| compound | symmetry | case | theory | remark | calculated energy band gap [eV] | experiment |
|---|---|---|---|---|---|---|
| AgCuO | Cmme | - | GW (G₀W₀@LDA) | doubtful: the step to a band edge, which was taken from another method's bands, may not hold here | 0.94 | - |
| GaAlO3 | Pmn21 | under biaxial strain of +1% in the (001) plane | GGA-PBEsol | - | 2.46 | GaAlO3 (alloy, R-3c): band gap = 6.45 eV (film, XPS energy-loss onset) |
| Si3Ge2Sn | Imm2 | +1% biaxial strain in the (001) plane, other dimensions held | HSE06@PBE | - | 0.76 | - |
| GaBN2 | P-62m | - | GW (G₀W₀@PBE) | - | 3.56 | - |
| B2PN | P-4m2 | -0.8% biaxial strain in the (001) plane | GW (G₀W₀@PBE) | - | 1.25 | - |
| Hg2BiI | R3m | - | r²SCAN | - | 0.00 | - |
| MgSnO2 | P4mm | - | r²SCAN+D3(BJ) | - | 1.86 | - |
| InGaN2 | P3m1 | P3m1 atomic arrangement with 25% mixed pairs | PBE0@PBE | - | 1.87 | In0.5Ga0.5N (alloy, wurtzite, P63mc): band gap = 1.75 eV (film, 295 K, optical absorption) |
| Cu2SeTe | P-6m2 | uniaxial strain ε = -1.6% along [0001] | GGA-PBEsol | - | 0.00 | - |
| Al2Cu | P-3m1 | under biaxial strain of +3% in the (11-20) plane | GGA-PBE | - | 0.00 | unstrained Al2Cu (Al2Cu type, I4/mcm): band gap = 0 eV (a metal, no gap) |
| ε-Fe2N-type ditungsten carbide | - | under biaxial strain of +1.5% in the (0001) plane | GGA-PBE | - | 0.00 | unstrained W2C (orthorhombic, Pbcn): band gap = 0 eV (metallic, no gap) |
| Li2TaNbO6 | R3 | -1% biaxial strain in the (0001) plane | HSE06@PBE | - | 5.46 | - |
| GeSi2N4 | P21/m | +1% biaxial strain in the (100) plane, other dimensions held | PBE0@PBE | - | 5.46 | - |
| L10 TiGa | - | pressurized to 3 GPa | r²SCAN+rVV10 | - | 0.00 | - |
| Bi6S2Se3Te4 | Cm | - | HSE | - | 0.55 | - |
| SnSiO4 | C2221 | - | HSE | - | 4.75 | - |
| calcium hydride fluoride (CaHF) | F-43m | - | LAK | - | 5.24 | - |
| HgMgSeTe | Pmm2 | - | PBE0 | - | 1.76 | - |
| Sc3InN4 | I4/mmm | - | rVV10 | - | 0.66 | - |
| zinc-blende ZnSe | - | under biaxial strain of -1.5% in the (001) plane | HSE06@PBE | - | 2.14 | unstrained ZnSe (F-43m): band gap = 2.7 eV (bulk) |
| SiGe | P63mc | under biaxial strain of -3% in the (0001) plane | DFT-LDA | doubtful: the gap is so narrow that the bands may be crossed or inverted | 0.13 | Si0.5Ge0.5 (alloy, amorphous): optical gap = 1.45 eV (film, hydrogenated a-Si,Ge:H, about 50 at.% Ge, glow discharge, Tauc plot) |
| NbW2PdSi5 | Cm | - | r²SCAN | - | 0.00 | - |
| Nb2MoS4Se2 | - | atomically thin sheet | GGA-PBE | - | 0.15 | - |
| BST50 (BaSrTi2O6) | Fm-3m | - | PBE0 | - | 3.93 | Ba0.5Sr0.5TiO3 (alloy, Pm-3m): optical gap = 3.05 eV (film, spin-coated at 5500 rpm on Si(100), annealed 850 C, reflectance Tauc plot) |
| InSnTe2 | P4/mmm | +1% biaxial strain in the (001) plane, other dimensions held | r²SCAN | - | 0.00 | - |
| YLuTa2O8 | C2 | - | GGA-PBE | - | 4.04 | - |
| FeCo3PtNi3 | P-4m2 | - | vdW-DF-cx | - | 0.00 | - |
| HgZn5S6 | Pm | - | PBEsol+D3(BJ) | - | 1.23 | - |
| In2AlN3 | P-3m1 | pressurized to 8 GPa | GW (G₀W₀@PBE) | - | 1.96 | - |
| SrMgSeTe | R3m | - | GW (G₀W₀@PBE) | - | 2.82 | - |
| Ge2C3 | R-3m | pressurized to 3 GPa | r²SCAN | - | 0.00 | - |
| InAlN2 | P3m1 | - | r²SCAN | - | 1.38 | Al0.5In0.5N (alloy, wurtzite, P63mc): optical gap = 2.56 eV (film, sputtered on sapphire, degenerate n-type 10^20-10^21 cm-3, Burstein-Moss shifted) |